Simulation summary

Crystal, Space group, Case, Theory, Remark, Result, observed
CV2, "Pbcn, orthorhombic", 5 GPa, DFT (r2SCAN), -, R at 589 nm 57.33 %; RI at 589 nm 3.760; absorption index k at 589 nm 3.548; RI at 193 nm 2.094; absorption index k at 193 nm 2.720, -
Sb3S2, I4/mmm, -, hybrid DFT (HSE06), doubtful: it includes the strain energy of another functional's geometry, formation energy 0.27 eV per atom, -
BaCO3, R32, -, hybrid DFT (HSE06), -, theoretical smallest direct gap 5.979 eV, -
BaAl2SnO6, "P4/mmm, tetragonal", -, DFT (r2SCAN), -, formation energy -2.50 eV per atom, -
MnAl2TiO6, "R3, rhombohedral", "biaxial ε_∥ = +1%, (0001) plane", r2SCAN+rVV10, not the ground state, maximum atom-resolved spin moment 4.227 μB; elastic strain energy 2.917 meV atom⁻¹; avg. in-plane stress (+ = tension) 4.904 GPa, -
AtBr2Cl, "Cmc2_1, orthorhombic", -, r2SCAN+D4, -, m_e* 0.81 m_0, -
C7H5Br2NO2, "P-1, triclinic", [001] axis strained uniaxially by -3%, r2SCAN+D3(BJ), -, average volume per atom 12.0 Å³ per atom, "unstrained C7H5Br2NO2 (P-1): volume = 12.35 Å³/atom (293 K, diffraction)"
CrAg3Te4, "P-43m, cubic", -, PET-OMat-S (machine-learned potential), -, average volume per atom 35.1 Å³ per atom, -
Ta3W2Mo, "Cmmm, orthorhombic", "biaxial ε_∥ = +1%, (100) plane", DFT (r2SCAN), -, electronic DOS in a window of about ±0.4 eV centered on the Fermi energy 0.752 states/eV per atom; avg. in-plane stress (+ = tension) 2.423 GPa, -
Cs2SnCl2At2, "I4/mmm, tetragonal", -, PET-MAD-S 1.6 (machine-learned potential), -, formation energy -1.55 eV per atom, -
LaGaN2, P3121, "-3.6% uniaxial strain along [0001], other dimensions held", hybrid DFT (HSE06), -, theoretical smallest direct gap 4.180 eV; hole effective mass m_h* harmonically averaged over directions 1.238 m_0; elastic strain energy 14.90 meV atom⁻¹; uniaxial stress (tension positive) -8.876 GPa, -
RbZnSeH, "R-3m, rhombohedral", -, DFT (r2SCAN), -, formation energy -0.74 eV per atom, -
MnFe2Si3, "Cmmm, orthorhombic", -, DFT (r2SCAN), -, formation energy -0.18 eV per atom, -
Al5N2PAs2, "R3m, rhombohedral", -, DFT (PBEsol), -, electronic DOS in a window of about ±0.2 eV centered on the Fermi energy 0.092 states/eV per atom, -
CoB4O7, "Cmcm, orthorhombic", opposite spins on successive (001) layers, MS-B86bl, -, net magnetization 0.00 μB per atom, -
TiWAl6, "C2/m, monoclinic", -, DFT (PBEsol), -, electronic DOS in a window of about ±0.2 eV centered on the Fermi energy 0.236 states/eV per atom, -
NbRuN, "P4/nmm, tetragonal", -, MACE-MPA-0 (machine-learned potential), -, single-crystal elastic constant C44 83.16 GPa; Poisson's ratio ν_H in the Hill approximation 0.356; isotropic aggregate V_P 6.507 km s⁻¹; isotropic aggregate V_S 3.079 km s⁻¹; Debye temperature from elastic constants 448.6 K, -
Ca2CoZnO2S2, "P3m1, trigonal", -, DFT (r2SCAN), -, maximum atom-resolved spin moment 2.469 μB; median energy of optical transitions 6.774 eV, -
Cu2MnSiSSe3, "Cm, monoclinic", -, PBEsol+SOC, -, maximum atom-resolved spin moment 4.187 μB; magnitude of the largest atomic orbital magnetic moment 0.008 μB, -
YAg2Ga2, I4/mmm, at 5 GPa, DFT (r2SCAN), -, electronic DOS in a window of about ±0.2 eV centered on the Fermi energy 0.467 states/eV per atom, -
In5BP3Sb3, "P3m1, trigonal", -, DFT (r2SCAN), -, "single-crystal elastic constant C44 23.92 GPa; Poisson's ratio ν_H in the Hill approximation 0.285; theoretical Vickers hardness (H_v, empirical model) 4.392 GPa; isotropic aggregate V_P 4.293 km s⁻¹; isotropic aggregate V_S 2.355 km s⁻¹; Debye temperature from elastic constants 258.9 K", -
ordered ZnSe0.8Te0.2, "R3m, rhombohedral", -, DFT (r2SCAN), -, theoretical smallest direct gap 0.992 eV, -
TaWTi2C4, C2/m, -, DFT (PBEsol), -, theoretical energy band gap 0.00 eV, -
MgAgAlTe3, "Cm, monoclinic", -, DFT (PBEsol), doubtful, hole effective mass m_h* harmonically averaged over directions 0.604 m_0, -
Zr4B3C, Pm-3m, -, r2SCAN-L, -, average volume per atom 14.3 Å³ per atom, -
TaFe2B4, "Immm, orthorhombic", -, WC, -, electronic DOS in a window of about ±0.2 eV centered on the Fermi energy 0.566 states/eV per atom; spin polarisation in the vicinity of the Fermi level -55.74 %; maximum atom-resolved spin moment 0.931 μB, -
Ni5CoCu4Bi2, "Cm, monoclinic", -, DFT (PBEsol), -, electronic DOS in a window of about ±0.4 eV centered on the Fermi energy 0.863 states/eV per atom; spin polarisation in the vicinity of the Fermi level -35.29 %; maximum atom-resolved spin moment 1.673 μB, -
Rb2AgRhF6, Fm-3m, -, DFT (r2SCAN), -, formation energy -2.28 eV per atom, -
CoNi3GeSi3, R3, +3% biaxial strain in the (0001) plane, hybrid DFT (HSE06), -, electronic DOS in a window of about ±0.2 eV centered on the Fermi energy 0.192 states/eV per atom; elastic strain energy 18.70 meV atom⁻¹; avg. in-plane stress (+ = tension) 8.449 GPa, -
FeCoNi6B4, "Amm2, orthorhombic", 4 GPa, DFT (r2SCAN), -, electronic DOS in a window of about ±0.4 eV centered on the Fermi energy 0.642 states/eV per atom; spin polarisation in the vicinity of the Fermi level -32.78 %; maximum atom-resolved spin moment 2.670 μB, -
HfPtTe4, "P1, triclinic", -, rev-vdW-DF2, -, average volume per atom 28.2 Å³ per atom, -
FeCo3Ni3, "R3m, rhombohedral", -, DFT (PBEsol), -, net magnetization 1.30 μB per atom, -